{"formula": "rock salt tin monoarsenide", "sg": "Fm-3m, cubic", "xc": "DFT (r2SCAN)", "plasma energy [eV]": 8.8, "root mean square Fermi speed [×10⁶ m/s]": 1.51, "states of both spins at Fermi level [per eV per atom]": 0.31, "electron phonon coupling lambda": 0.55, "transport electron phonon coupling": 0.63, "phonon energy below which half of the transport coupling lies [meV]": 15, "measured": "electron–phonon coupling constant 0.66 (single crystal, by McMillan's formula, inverted McMillan equation from Tc and calorimetric Debye temperature)"}
{"formula": "Sr3Lu4O9", "sg": "R32, rhombohedral", "case": "conduction electrons", "xc": "HSE06+SOC", "Seebeck coefficient at 300 K (doping 1e+18 per cm³) [μV/K]": -392, "Seebeck coefficient at 300 K (doping 1e+19 per cm³) [μV/K]": -203, "Seebeck coefficient at 300 K (doping 1e+20 per cm³) [μV/K]": -63}
{"formula": "K2LiAlP2", "sg": "Ibam, orthorhombic", "case": "at 300 K", "xc": "DFT (r2SCAN)", "median speed (heat carriers along the best direction) [km/s]": 2.5, "median lifetime (heat carriers along the best direction) [ps]": 6.8}
{"formula": "WCoB", "sg": "Pnma, orthorhombic", "case": "conduction electrons", "xc": "HSE06+SOC", "Seebeck coefficient at 300 K (doping 1e+18 per cm³) [μV/K]": -6, "Seebeck coefficient at 300 K (doping 1e+19 per cm³) [μV/K]": -6, "Seebeck coefficient at 300 K (doping 1e+20 per cm³) [μV/K]": -7, "Seebeck coefficient at 300 K (doping 1e+21 per cm³) [μV/K]": -9}